First-principles data

beta-cobalt metal by vdW-DF-cx → bulk modulus B0 232 GPa; vs experiment: bulk modulus 182 GPa (300 K)
ScInPbCl6 in P312 by r2SCAN → bulk modulus B0 17 GPa
delafossite copper(I) gallium oxide, uniaxially strained by -0.75% along [11-20] by PBEsol → atomic volume 10.9 Å³ per atom; vs experiment: unstrained CuGaO2 (R-3m): volume 11.32 Å³/atom (diffraction)
intermetallic AgCu in P4/mmm, uniaxially strained by -1% along [100] by r2SCAN → atomic volume 14.4 Å³ per atom
alamosite (lead(II) metasilicate) by r2SCAN (remark: without LO-TO splitting) → highest Γ-point phonon frequency 1117 cm⁻¹
Pd3AuSn6 in R-3m by PBEsol → atomic volume 21.8 Å³ per atom
In3Al3P5Sb in P3m1, -1.5% (10-10) biaxial strain by r2SCAN → cell length c 19.93 Å, mass density 4.071 g/cm³, mean nearest-neighbour distance 2.447 Å, shortest Al–neighbor distance in the first coordination shell 2.336 Å, first-shell Al bond distance (max.) 2.622 Å, strain component in the direction normal to (10-10) 1.143 %
orthorhombic tridymite (SiO2) in C2221 by HSE06 → calculated smallest direct gap 7.406 eV; vs experiment: SiO2 (P42/mnm): optical gap 8.75 eV (single crystal, 290 K, optical absorption threshold)
Ca5Ga4Ge in P4/mmm by PBEsol → atomic volume 23.5 Å³ per atom
GeBi2Se4 in R-3m, -0.8% biaxial strain in the (0001) plane by PBEsol → density of states within about 0.2 eV of the Fermi energy 0.435 states/eV per atom, strain energy 0.748 meV per atom, average of the two in-plane principal stresses (tension taken as positive) -0.480 GPa
Fr3RbNa2BiAs in P3m1 by PBEsol → atomic volume 43.8 Å³ per atom
Sn5C4O in Immm, +3% (001) biaxial strain, out-of-plane dimension fixed by PBEsol → density of states within about 0.2 eV of the Fermi energy 0.170 states/eV per atom, strain energy 26.36 meV per atom, average of the two in-plane principal stresses (tension taken as positive) 9.493 GPa
silver zinc scandium sulfide Ag2ZnSc2S5 in Cm by PET-MAD-S 1.6 (machine-learned potential) → atomic volume 23.2 Å³ per atom
dimercury sulfate in P2/c, +2.4% (001) biaxial strain by MACE-MPA-0+D3(BJ) (machine-learned potential) → atomic volume 17.7 Å³ per atom; vs experiment: unstrained Hg2SO4 (P2/c): volume 16.61 Å³/atom (diffraction)
C10H10O4Te2 in P-1, under 0.5 GPa by r2SCAN+D4+SOC → me* 1.38 mₑ
Zr4S2Se5Te in P3m1, +0.75% biaxial strain in the (0001) plane by MS-B86bl → density of states within about 0.4 eV of the Fermi energy 0.222 states/eV per atom